DFT results

RuMo3CN3 (Pm, monoclinic) was studied in r²SCAN, where its unit cell dimension a equals 4.984 Å, its lattice parameter b equals 2.872 Å, its lattice parameter c equals 5.718 Å, its mass per unit volume equals 9.001 g/cc, its average nearest-neighbour interatomic distance equals 2.071 Å and its ∠(a, c) of the conventional cell equals 93.24 deg.
Within r²SCAN, Zn6S2Se3Te (P3m1, trigonal) is found to have a unit cell dimension a of 3.990 Å, a lattice parameter c of 19.67 Å, a mass per unit volume of 5.027 g/cc and an average nearest-neighbour interatomic distance of 2.412 Å.
Within r²SCAN, In2Ga2Sb3As (P3m1) is found to have a unit cell dimension a of 4.396 Å, a lattice parameter c of 14.57 Å, a mass per unit volume of 5.511 g/cc, an average nearest-neighbour interatomic distance of 2.667 Å, a shortest Sb–neighbor distance in the first coordination shell of 2.654 Å and a longest Sb bond length in the first coordination shell of 2.833 Å.
Experiment gives SF6 (Im-3m) at ambient pressure a = 5.89 Å (190 K, neutron powder diffraction). bcc sulfur hexafluoride (2 GPa) was studied in HSE06+D3 (remark: doubtful: two programs disagree under rVV10), where its unit cell dimension a equals 5.561 Å and its ΔV/V0 equals -10.74 %.
Experimentally, unstrained GaBO3 (R-3c) has a = 4.566, c = 14.176 Å (single crystal, 100 K, single-crystal X-ray diffraction). calcite-type gallium borate (uniaxially strained by -0.8% along [0001]) was studied in PBEsol, where its unit cell dimension a equals 4.597 Å, its lattice parameter c equals 14.06 Å, its mass per unit volume equals 4.977 g/cc, its average nearest-neighbour interatomic distance equals 1.505 Å, its shortest O–neighbor distance in the first coordination shell equals 1.382 Å and its longest O bond length in the first coordination shell equals 1.382 Å.
BiSb3S6 (Cm, monoclinic) was studied in rVV10, where its unit cell dimension a equals 20.12 Å, its lattice parameter b equals 3.975 Å, its lattice parameter c equals 7.056 Å, its mass per unit volume equals 4.812 g/cc, its average nearest-neighbour interatomic distance equals 2.662 Å and its ∠(a, c) of the conventional cell equals 110.4 deg.
Al6As5Sb (P-4m2, tetragonal) was studied in r²SCAN, where its unit cell dimension a equals 4.076 Å, its lattice parameter c equals 17.26 Å, its mass per unit volume equals 3.811 g/cc, its average nearest-neighbour interatomic distance equals 2.484 Å, its shortest As–neighbor distance in the first coordination shell equals 2.471 Å and its longest As bond length in the first coordination shell equals 2.474 Å.
Experiment gives ZnSnO3 (R3c) a = 5.262, c = 14.003 Å (powder). Within r²SCAN, LN-type zinc metastannate is found to have a unit cell dimension a of 5.270 Å, a lattice parameter c of 14.02 Å, a mass per unit volume of 6.857 g/cc, an average nearest-neighbour interatomic distance of 2.002 Å, a shortest Sn–neighbor distance in the first coordination shell of 2.043 Å and a longest Sn bond length in the first coordination shell of 2.100 Å.
AlGeTe (R-3m, rhombohedral) was studied in rev-vdW-DF2, where its unit cell dimension a equals 4.080 Å, its lattice parameter c equals 35.49 Å, its mass per unit volume equals 4.424 g/cc and its average nearest-neighbour interatomic distance equals 2.537 Å.
NiHf6Ge2 (P-62m, hexagonal) (uniaxially strained by +0.5% along [0001]) was studied in r²SCAN, where its unit cell dimension a equals 7.464 Å, its lattice parameter c equals 3.537 Å, its mass per unit volume equals 12.40 g/cc, its average nearest-neighbour interatomic distance equals 2.733 Å, its shortest Hf–neighbor distance in the first coordination shell equals 2.569 Å and its longest Hf bond length in the first coordination shell equals 3.537 Å.
MnTiSb (P4/nmm, tetragonal) was studied in r²SCAN, where its unit cell dimension a equals 4.118 Å, its lattice parameter c equals 6.057 Å, its mass per unit volume equals 7.260 g/cc and its average nearest-neighbour interatomic distance equals 2.564 Å.
MnPbF6 (R-3, rhombohedral) was studied in PBEsol, where its unit cell dimension a equals 5.373 Å, its lattice parameter c equals 14.67 Å, its mass per unit volume equals 5.108 g/cc and its average nearest-neighbour interatomic distance equals 1.891 Å.